First-principles data

BaCaSi4 [P6/mmm], 2 + 2 superlattice by PET-OMAD-S (machine-learned potential) -> formation energy -0.40 eV/atom
cubic RhTa3 [Pm-3n] by GGA-PBEsol -> formation energy -0.33 eV/atom
orthorhombic WTaAs2 [Pmc21], SL with (m, n) = (1, 1) by PET-OMat-S (machine-learned potential) -> formation energy -0.21 eV/atom
Mn3Co [P-6m2] by GGA-PBEsol -> formation energy -0.04 eV/atom
WC-type TaC by rSCAN -> formation energy -0.31 eV/atom; vs experiment: TaC (Fm-3m): formation enthalpy = -144.7 kJ/mol (298 K)
tetragonal Mo3Ta [P4/mmm] by DFT-LDA (remark: doubtful: it includes the strain energy of another functional's geometry) -> formation energy -0.11 eV/atom
tetragonal ZnRu4V2Si [P4/nmm], SL with (m, n) = (2, 2) by MS2 (remark: doubtful: it includes the strain energy of another functional's geometry) -> formation energy -0.54 eV/atom
monoclinic ordered Ba0.5Sr0.5O4 [P2/m], SL with (m, n) = (1, 1) by SCAN+rVV10 (remark: doubtful: it includes the strain energy of another functional's geometry) -> formation energy -1.06 eV/atom
trigonal AlCo2Si2 [P-3m1] by GGA-PBEsol -> formation energy -0.62 eV/atom
rhombohedral BiInCdSe [R3m] by HSE06 hybrid DFT (remark: doubtful: it includes the strain energy of another functional's geometry) -> formation energy -0.36 eV/atom
AlInB4 [Pmma], 2 + 2 superlattice by GGA-PBEsol -> formation energy 0.31 eV/atom
Sr4BiSbBr2 [P21/m], 2 + 2 superlattice by HSE06 hybrid DFT -> formation energy -1.58 eV/atom
trigonal Sn2NiAuPd [P3m1] by PET-OMat-S (machine-learned potential) -> formation energy -0.25 eV/atom
hexagonal CuZr2As2 [P63/mmc] by PET-MAD-S 1.6 (machine-learned potential) -> formation energy -0.97 eV/atom
tetragonal Zr3ScP2 [I4mm] by PET-OMAD-S (machine-learned potential) -> formation energy -1.13 eV/atom
tetragonal V4Mo [I4/m] by WC (remark: doubtful: it includes the strain energy of another functional's geometry) -> formation energy -0.06 eV/atom
monoclinic YSF [C2/m] by r2SCAN meta-GGA -> formation energy -3.31 eV/atom
orthorhombic Cd4Ir [Ccce] by HSE06 hybrid DFT (remark: doubtful: it includes the strain energy of another functional's geometry) -> formation energy 0.17 eV/atom
TiMn2B [Cmcm] by GGA-PBEsol -> formation energy -0.56 eV/atom
full-Heusler Co2FeGe by RPA@PBEsol (remark: doubtful: it includes the strain energy of another functional's geometry) -> formation energy -0.17 eV/atom; vs experiment: formation enthalpy = -46.39 kJ/mol (powder, 298 K, high-temperature direct synthesis calorimetry)
Ti3Te [Cmcm] by MS-B86bl (remark: doubtful: it includes the strain energy of another functional's geometry) -> formation energy -0.36 eV/atom
orthorhombic ordered Hf0.5Ti0.5In0.5Al0.25Ga0.25 [Pmm2], SL with (m, n) = (2, 2) by HSE06 hybrid DFT -> formation energy -0.34 eV/atom
tetragonal Cd4AuRh [P4/mmm] by GGA-PBEsol -> formation energy -0.03 eV/atom
orthorhombic CuNi3 [Imm2] by r2SCAN meta-GGA (remark: doubtful: it includes the strain energy of another functional's geometry) -> formation energy 0.06 eV/atom